Calculated properties

At the DFT-r2SCAN level, UMn2Si2 (space group I4/mmm) shows a density of 8.07 g/cm³, an energy above competing phases of -77 meV/atom, a cohesive energy of 4.73 eV/atom and a states at Fermi level of 0.38 per eV per atom.
According to DFT-PBEsol, hexagonal NiSb has a density of 8.90 g/cm³, an energy above competing phases of -80 meV/atom and a states at Fermi level of 0.50 per eV per atom. Measurements on it find a density of 8.75 g/cm³ (300 K).
According to DFT-r2SCAN, a (100) slab of MnSn (space group Pnma) has a work function of 4.5 eV.
According to DFT-HSE06, In2ThBr6 (space group C2/c) has a calculated band gap of 3.5 eV.
According to DFT-r2SCAN, a (10-14) slab of Ni2ZnGe3 (space group R-3m) (non-spin-polarized) has a surface energy of 1.0 J/m².
According to DFT-HSE06, chrysoberyl-type BeCr2O4 has a largest atomic moment of 2.48 μB, a magnetisation of 0.00 T and a lead of parallel spins over the best other order of -18 meV per magnetic atom. As measured, it has an ordered moment of 2.8 μB (olivine, for Cr, Cr II site, neutron diffraction).
At the DFT-r2SCAN level, the (310) surface of Sr3Be2ZnSi3 (space group Cmcm) shows a surface energy of 0.9 J/m².
At the DFT-r2SCAN level, BaCaPd4Si4 (space group P4/mmm) shows a bulk modulus of 67 GPa.
At the DFT-r2SCAN level, CsSc18C9 (space group P-31m) (remark: the magnetic order is undecided) shows a net magnetic moment of 0.0 μB per atom.
At the HSE06+D3 level, chalcopyrite ZnGeP2 shows a calculated band gap of 1.9 eV. In experiments on it, the band gap is 2.2 eV (chalcopyrite, 298 K).
At the G0W0 with spin-orbit coupling level, beta-Ga2O3 (space group C2/m) shows a calculated band gap of 4.8 eV. As measured, it has a band gap of 4.9 eV (direct).
According to DFT-HSE06, cubic K2Sn2O3 has a volume of 21 Å³ per atom. In the lab, K2Sn2O3 (R-3m) shows a volume of 21.28 Å³/atom (diffraction).
According to DFT-r2SCAN, interstitial He in KTaN2 (space group I-42d) has a binding energy of one added He atom of -0.63 eV, a volume that one added He atom takes up of 3.1 Å³ and a change of the cell's net moment with one He atom added of 0.00 μB.
According to r²SCAN+rVV10, SrGa2S4 (space group Fddd) has a calculated band gap of 3.2 eV. In experiments on it, the band gap is 4.4 eV (orthorhombic).
At the DFT-r2SCAN level, ZrTi2N (space group Cmmm) shows a net magnetic moment of 0.0 μB per atom.
According to DFT-r2SCAN, Ba4IrO7 (space group Pc) has a density of 6.90 g/cm³, an energy above competing phases of -34 meV/atom and a cohesive energy of 5.28 eV/atom.